At the PBE level, a nanosheet of boron monophosphide (space group P63/mmc) (1L) shows an electron affinity of 4.08 eV.
According to r2SCAN+rVV10, a nanosheet of Hf2N2ClBr (space group R3m) (3-layer slab) (remark: doubtful) has an electron affinity of 4.16 eV.
According to LDA, a sheet of ZnCd3Se4 (space group I-42m) (2 layers) has an electron affinity of 4.68 eV.
According to HSE06, the (11-20) surface of LiGaSe2 (space group R3m) (16.2 Å film) has an electron affinity of 4.52 eV.
According to HSE06, neutral V_Sc in a sheet of GeBiScTe4 (cell size N_atoms = 28) (remark: doubtful: the cell, or its vacuum, may be too small for this result) has an electron affinity of 5.02 eV.
At the HSE06@PBE level, the (110) surface of anatase-type ZrO2 (space group I41/amd) (4.2 Å film) shows an electron affinity of 1.81 eV. In experiments on ZrO2 (phase not stated), the electron affinity is 2.07 eV.
At the r2SCAN level, a slab cut parallel to the (110) plane of TiSnS4 (thickness: approx. 8 Å, indexing: ordered cell) shows an electron affinity of 5.45 eV.
According to r2SCAN, the (0001) surface plane of Na3As-type trisodium antimonide (9.5 Å thick) has an electron affinity of 1.84 eV. Experimentally, Na3Sb (P63/mmc) has an electron affinity of 2.1 eV.
According to HSE06@PBE, the (11-20) surface plane of ordered In0.5Ga0.5N (space group P3m1) (5.0 Å thick) has an electron affinity of 4.50 eV.
At the LDA level, the (11-20) surface plane of InBP2 (space group P3m1) (7.2 Å thick) shows an electron affinity of 4.45 eV.
According to r2SCAN, the (10-10) surface plane of PbZnSSe (space group P63mc) (3.4 Å thick) has an electron affinity of 3.67 eV.
At the LDA level, the (0001) surface plane of α-quartz germanium oxide (space group P3221) (7.7 Å thick) shows an electron affinity of 6.01 eV.
At the LDA level, a nanosheet of 2H-stannic sulfide (1L) shows an electron affinity of 5.37 eV. Experimentally, SnS2 (P-3m1) has an electron affinity of 4.16 eV (single crystal, 300 K, slight surface contamination, possible band bending, XPS and IPES).
At the PBEsol level, the (100) surface of tetragonal SrTiO3 (space group I4/mcm) (8.2 Å film) (remark: doubtful: the cells may differ in a second way, such as a distortion that only some of them made, so their differences needn't come from the stated change) shows an electron affinity of 3.75 eV. Experimentally, SrTiO3 (perovskite, Pm-3m) has an electron affinity of 4.1 eV (single crystal).
At the PBE0@PBE level, a nanosheet of SnPb3O4 (space group I4mm) (1L) (remark: doubtful) shows an electron affinity of 1.38 eV.
At the PBE+D3(BJ) level, the (100) surface plane of CsLiTeO4 (space group I-4) (9.1 Å thick) shows an electron affinity of 4.04 eV.
At the LDA level, a slab cut parallel to the (001) plane of magnesium monoxide (roughly 8 angstroms thick) shows an electron affinity of 1.80 eV.
At the WC level, the (110) surface plane of rock-salt caesium chloride (space group Fm-3m) (12.5 Å thick) shows an electron affinity of 0.57 eV.
At the HSE06@PBE level, the (100) surface plane of Ge2Si (space group C2/m) (H-passivated thin film, t = 17.8 Å) shows an electron affinity of 3.28 eV.
According to WC, the (100) surface of In4GaSb5 (space group Imm2) (4.6 Å film) has an electron affinity of 3.59 eV.
According to PBE, the (11-20) surface of In2CS (space group R3m) (7.7 Å film) has an electron affinity of 4.37 eV.
According to r2SCAN, the (0001) surface plane of scandium(III) oxide (space group R-3c) (9.6 Å thick) has an electron affinity of 3.72 eV.
According to PBE+D3(BJ), the (010) surface plane of In5P2AsSb2 (space group Cm) (8.7 Å thick) has an electron affinity of 3.65 eV.
According to LDA, the (110) surface of InGa2P3 (space group Cmc21) (3.9 Å film) has an electron affinity of 3.76 eV.
At the PBE level, the (100) surface plane of α-plumbic oxide (space group Pbcn) (7.6 Å thick) shows an electron affinity of 7.35 eV.
At the PBE level, the (11-20) surface plane of Mg2CdZnS4 (space group P3m1) (6.0 Å thick) shows an electron affinity of 3.54 eV.
At the PBEsol level, the (001) surface of ZrTiO4 (space group P21) (15.2 Å film) shows an electron affinity of 1.65 eV.
According to PBE, a (11-20) film of ZnSiPAs (about 8 Å thick (on the ordered crystal's own axes), with Bi for the outermost As) has an electron affinity of 4.05 eV.
According to HSE06@PBE, a nanosheet of Sb2Ge3O9 (space group P63/m) (2-layer slab) has an electron affinity of 1.76 eV.
According to LDA, the (100) surface of InGa2Sb3 (space group I-4m2) (6.6 Å film) has an electron affinity of 4.58 eV.
At the PBEsol level, the (010) surface of HfTiO4 (space group P21212) (5.1 Å film) shows an electron affinity of 3.78 eV.
At the LDA level, the (100) surface plane of BaCuTeF (space group P4/nmm) (8.6 Å thick) shows an electron affinity of 2.17 eV.